cubic ReFe2In (space group Fm-3m), on the lattice of MnFe2In | DFT-LDA | net spin moment: 0.44 Bohr magnetons per atom
monoclinic GaAl3N4 (space group C2/m) | HSE06 hybrid DFT | calculated band gap: 4.72 eV; vs observed: Al0.75Ga0.25N (alloy, wurtzite, P63mc): band gap 5.25 eV (film, 300 K, deep-UV photoluminescence)
orthorhombic GaTaO4 (space group Cmmm) | GGA-PBEsol (remark: without LO-TO splitting) | maximum zone-center phonon frequency (no LO-TO splitting): 817 cm-1
monoclinic Hf2ZrIr6Pt3 (space group C2/m), +0.75% biaxial strain in the (001) plane | PET-OMat-S (machine-learned potential) | lowest zone-center optical phonon frequency (negative if imaginary): 83.17 cm-1
cubic CaAlNi4 (space group F-43m) | DFT-LDA | cell volume per atom: 12.7 A^3/atom
GeSnS2 (space group C2/m) | DFT-LDA | calculated band gap: 0.00 eV
La2Ni2GaAs (space group P-6m2) | HSEsol | calculated band gap: 0.00 eV
rhombohedral In2Ga3P3As2 (space group R3m) | r2SCAN meta-GGA | conduction-band effective mass: 0.07 m₀
hexagonal V2InC (space group P63/mmc) | rMS-RPBEl | cell volume per atom: 13.3 A^3/atom
Mg2ZnO3 (space group Immm), -0.8% uniaxial strain along [001] | HSE06 hybrid DFT | calculated smallest valence-to-conduction band gap at the same k-point: 5.389 eV
tetragonal HfTi3C2N2 (space group P4/mmm) | GGA-PBEsol | lowest zone-center optical phonon frequency (negative if imaginary): 210.0 cm-1 | phonon-induced electrical resistivity parallel to the basal plane at 300 K: 21.25 micro-ohm cm | c-axis resistivity due to electron-phonon scattering at 300 K: 17.34 micro-ohm cm | electron-phonon coupling parameter: 0.547 | electronic mean free path ℓ at 300 K: 5.599 nm
Ni2Ge (space group Pmmn) | r²SCAN+rVV10 | E_form: -0.24 eV per atom; vs observed: Ni2Ge (Pnma): formation enthalpy -110.1 kJ/mol
chalcopyrite CuGaSe2 (space group I-42d), +1% biaxial strain in the (100) plane, other dimensions held | HISS (remark: without LO-TO splitting) | maximum zone-center phonon frequency (no LO-TO splitting): 251 cm-1; vs observed: unstrained CuGaSe2 (I-42d): highest zone-centre phonon 257 cm⁻¹ (polarised infrared reflectivity)
tetragonal MgTaCu2 (space group P4/mmm) | GGA-PBEsol | E_form: 0.04 eV per atom
LiYPtSi (space group F-43m) | MS2 | E_form: -0.74 eV per atom
Cr2GaB (space group P63/mmc) | r2SCAN meta-GGA | E_form: 0.04 eV per atom
tetragonal CaYS2 (space group P4/mmm) | GGA-PBEsol (remark: without LO-TO splitting) | maximum zone-center phonon frequency (no LO-TO splitting): 308 cm-1
MgSnO3 (space group C2/m) | GGA-PBEsol | calculated smallest valence-to-conduction band gap at the same k-point: 2.207 eV
alpha-PbO2, -1% uniaxial strain along [100] | HSE06 hybrid DFT | cell volume per atom: 13.5 A^3/atom; vs observed: unstrained PbO2 (Pbcn): volume 13.49 Å³/atom (diffraction)
IrAl2 (space group Immm), on the lattice of NiAl2 | GGA-PBEsol | mean nearest-neighbor separation: 2.574 Å | avg. NN distance at the Ir site (10 neighbors): 2.597 Å
hexagonal Sc3Sn (space group P63/mmc), on the lattice of Ti3Sn | GGA-PBEsol | lowest zone-center optical phonon frequency (negative if imaginary): 81.49 cm-1
Zr2InS (space group R3m) | PET-MAD-S 1.6 (machine-learned potential) (remark: doubtful: it relaxed to a cell whose proportions differ from the given one's by over 8%; without LO-TO splitting) | maximum zone-center phonon frequency (no LO-TO splitting): 353 cm-1
orthorhombic CaMgRh2C2 (space group Fmmm) | AM05 | E_form: 0.17 eV per atom
Al2SbAs (space group P-4m2), 4 + 4 superlattice | PET-OMat-S (machine-learned potential) | average lattice thermal conductivity at 300 K: 23.32 W/m·K | basal-plane (⊥ c) lattice thermal conductivity at T = 300 K: 27.05 W/m·K | lattice thermal conductivity κL along c at 300 K: 15.85 W/m·K | orientation-averaged phonon thermal conductivity at 300 K for isotopically pure material: 23.59 W/m·K
triclinic SnPbSe4O12 (space group P-1) | GGA-PBEsol | E_form: -0.97 eV per atom
rock-salt CsI | r2SCAN meta-GGA | Hill-averaged shear modulus GH: 4.34 GPa | VRH Young's modulus: 11.31 GPa | elastic stiffness constant C11: 24.02 GPa | elastic stiffness constant C12: 2.35 GPa | elastic stiffness constant C44: 2.09 GPa | frequency of the highest optical mode at Γ in the computed cell: 64.41 cm-1; vs observed: CsI (CsCl type, Pm-3m): shear modulus 7.3 GPa; CsI (Pm-3m): Young's modulus 18 GPa
RbBrF2 (space group P63/mmc), +2% biaxial strain in the (0001) plane | SevenNet-0 (machine-learned potential) | strain energy per atom: 1.269 meV atom⁻¹ | average in-plane stress (σxx + σyy)/2 (tensile > 0): 0.356 GPa
monoclinic ZnHgO2 (space group C2/c), -1.5% biaxial strain in the (001) plane | r2SCAN meta-GGA (remark: doubtful) | static dielectric constant ε0: 13.6
orthorhombic Zr3NiN (space group Cmcm) | r2SCAN meta-GGA | lowest zone-center optical phonon frequency (negative if imaginary): 105.5 cm-1
tetragonal LuOsSi3 (space group I4mm) | r2SCAN meta-GGA | E_form: -0.55 eV per atom
trigonal CaScCu2Ge2 (space group P-3m1) | GGA-PBEsol | lowest zone-center optical phonon frequency (negative if imaginary): 50.49 cm-1
RbKAuBi (space group Ama2) | GGA-PBEsol | vt (polycrystal): 1.037 km/s | Debye characteristic temperature from elastic data: 104.3 K